Simulation summary

Q: What does rVV10 give for Sn4SeS5 (Pm)?
A: The mean bond length at the Se site for 3-fold coordination is 2.778 Å and the mean bond length at the S site for 3-fold coordination is 2.737 Å.

Q: What does GGA-PBEsol give for MgCu2SnTe4 (P-42m) (remark: without LO-TO splitting)?
A: The highest phonon wavenumber at q = 0 (without LO–TO splitting) is 281 cm⁻¹.

Q: What does HSE06 give for Sc4LiCu (Cmmm)?
A: The calculated electronic band gap is 0.0 eV.

Task: estimate the rVV10 result for PbS (lead sulfide) (P4/nmm).
Answer: V/N 27 Å3/atom
In the lab, PbS (Fm-3m) shows a volume of 26.15 Å³/atom (diffraction).

Q: What does HSEsol give for ScZr2AgCu2Al3 (Amm2)?
A: The density of electronic states g(E) within roughly 0.2 eV on either side of the Fermi level is 0.390 states/eV per atom.

Q: What does PBE0 give for Sr2Ag2SeTeF2 (P4mm)?
A: The frequency of the lowest Γ-point optical mode (negative values denote imaginary frequencies) is 50.57 cm⁻¹.

Task: estimate the HSE06 result for MgZnCd2Te4 (Cm).
Answer: calculated direct gap Eg,dir 1.960 eV

Task: estimate the GGA-PBEsol result for Al5As3Sb2 (Imm2) (remark: doubtful).
Answer: direction-averaged optical dielectric constant 10.73, mean phonon thermal conductivity κph at a temperature of 300 K 26.19 W/m·K, directionally averaged lattice thermal conductivity at room temperature without isotope scattering 26.46 W/m·K and polarization-averaged long-wavelength refractive index 3.276

Task: estimate the r²SCAN result for CsRb2Au3P2 (R-3m).
Answer: E_form -0.6 eV/atom

Task: estimate the r²SCAN result for KGaSi (P-6m2) (remark: doubtful: two programs disagree under PBEsol).
Answer: unit-cell parameter a 4.147 Å

Task: estimate the MACE-MPA-0 (machine-learned potential) result for Zr2HfTi3O2 (Imm2).
Answer: V/N 16 Å3/atom

Q: What does HISS give for HgNi (Pm-3m) (-0.75% biaxial strain in the (001) plane)?
A: The density of electronic states g(E) within roughly 0.2 eV on either side of the Fermi level is 0.349 states/eV per atom, the mean Fermi speed is 9.904 10⁵ m/s, the energy relative to the unstrained structure is -0.196 meV/atom and the average in-plane stress (σxx + σyy)/2 (tensile > 0) is 0.296 GPa.

Task: estimate the GGA-PBEsol result for MgYZn2Pb (I-4m2).
Answer: V/N 21 Å3/atom

Q: What does HISS give for MnGaSn (I4mm) (+0.5% biaxial strain in the (001) plane)?
A: The V/N is 21 Å3/atom.

Task: estimate the optB88-vdW result for SrAlGaB2O7 (R3) ((0001) in-plane biaxial strain of +3%).
Answer: energy relative to the unstrained structure 14.70 meV/atom and average in-plane stress (σxx + σyy)/2 (tensile > 0) 5.320 GPa

Task: estimate the LDA result for Na2ZnSiS2Se2 (Fmm2) ((010) biaxial strain, ε∥ = +2.4%, ε⊥ = 0).
Answer: energy relative to the unstrained structure 8.971 meV/atom and average in-plane stress (σxx + σyy)/2 (tensile > 0) 2.450 GPa